[PET-MAD-S 1.6 (machine-learned potential)] Tl2TiF6 (P-3m1): elastic constant C44 = 14.40 GPa, ν_VRH = 0.316, polycrystalline P-wave velocity = 2.874 km s⁻¹, speed of sound (shear waves, polycrystal) = 1.490 km s⁻¹, Debye temperature from elastic wave velocities = 196.8 K
[r2SCAN+rVV10] Co2TiZrAs2 (P-4m2): formation energy from the elements = -0.88 eV atom⁻¹
[r2SCAN] ReTiSi (P-62m), +3% [0001] uniaxial strain: lowest optical phonon frequency at Γ (imaginary shown as negative) = 145.5 1/cm
[r2SCAN] antiperovskite InY3C, +2.4% equibiaxial strain in (110): volume per atom = 24.7 Å3/atom
[PBEsol] TaPb2ScO6 (Pmm2), +1% equibiaxial strain in (001), other strain components zero (remark: without LO-TO splitting): highest phonon wavenumber at q = 0 (without LO–TO splitting) = 720 1/cm [measured: unstrained TaPb2ScO6 (Fm-3m): highest zone-centre phonon = 823 cm⁻¹ (single crystal, Raman scattering)]
[PET-OMat-S+D3(BJ) (machine-learned potential)] Ti3SiO8 (C2/m): volume per atom = 9.8 Å3/atom
[PBE] ScAlN2 (P4/mmm): volume per atom = 10.2 Å3/atom
[GW (G0W0 from PBE)] rock-salt SrS (Fm-3m): theoretical bandgap energy = 4.01 eV [measured: band gap = 4.1 eV (298 K)]
[PBE] Cd3CTe (Pmmm), P = 2 GPa: volume per atom = 22.8 Å3/atom
[HSE06@PBE] SnMg4SiO8 (P3m1), +0.5% [0001] uniaxial strain: theoretical minimum direct energy gap = 4.708 eV
[PBEsol] PdLi (P-6m2): unit-cell parameter a = 2.741 angstrom, mass per unit volume = 6.982 g/cm^3, mean nearest-neighbour distance = 2.607 angstrom, minimum first-shell distance around Pd = 2.607 angstrom, longest Pd–X distance (X = first-shell neighbor) = 2.741 angstrom [measured: a = 2.751, c = 4.227 Å (diffraction)]
[PBE] Zn2InAl3O8 (R-3m): hole conductivity effective mass (directional harmonic mean) = 1.795 m0
[PBE] ZnSn4Se5 (I4/mmm), P = 3 GPa (remark: doubtful): DOS near EF (about ±0.2 eV) = 0.107 states/eV per atom
[PBE] NbTaC2 (P-6m2): formation energy from the elements = -0.48 eV atom⁻¹
[r2SCAN] Ag2AuIrLu4 (R-3m) (remark: doubtful: it includes the strain energy of another functional's geometry): formation energy from the elements = -0.73 eV atom⁻¹
[PBE] TiHf2SiO8 (Cmm2), +1% equibiaxial strain in (100): volume per atom = 11.2 Å3/atom